First-principles data

Compound, Symmetry, System, Functional, Remark, net magnetization [μB per atom], experimental value
MnCoP, Pnma, -, DFT (LDA), -, 0.9, net moment 1.01 μB/atom (from the magnetisation)
B2 HfCo, Pm-3m, -, DFT (r2SCAN), not the ground state; doubtful, 0.5, -
CoFe, Cmmm, "(100) slab, 9.9 Å film", DFT (LDA), -, 2.2, -
La2Co3, Cmce, "(110) slab, 8.5 Å film", DFT (PBEsol), -, 0.3, -
Ru3Ga, P63/mmc, "(0001) slab, 8.7 Å film", DFT (PBE), -, 0.1, -
Mn2ZnAl, P4/mmm, -, DFT (PBEsol), -, 1.3, -
CuAu-type NiPt, -, -, LAK, -, 0.7, "NiPt (disordered, Fm-3m): saturation moment per atom 0.25 μB (disordered, vibrating sample magnetometer)"
L10 NiFe, P4/mmm, "(101) slab, 10.3 Å film", r²SCAN+rVV10, -, 1.8, -
Gd2O2Se, P-3m1, "(11-20) surface, 7.7 Å film", DFT (PBEsol), -, 2.8, -
CoAg, P-6m2, "(11-20) surface, 6.8 Å film", DFT (PBE), -, 0.9, -
tetragonal rutile VO2, -, "(100) slab, 6.9 Å film", DFT (r2SCAN), -, 0.3, -
IrCo2, C2/c, "(001) slab, 10.4 Å film", DFT (PBE), -, 1.3, -
CrFeB2, Pmc21, "(010) slab, 12.2 Å film", DFT (PBEsol), -, 0.6, -
Fe2CoNi, P4/mmm, "(110) surface, 4.1 Å film", DFT (PBE), -, 2.1, -
Fe3Ge, Pm-3m, "(111) surface, 6.2 Å film", DFT (PBEsol), -, 1.7, -
MoCo2, Fd-3m, -, DFT (r2SCAN), -, 1.3, -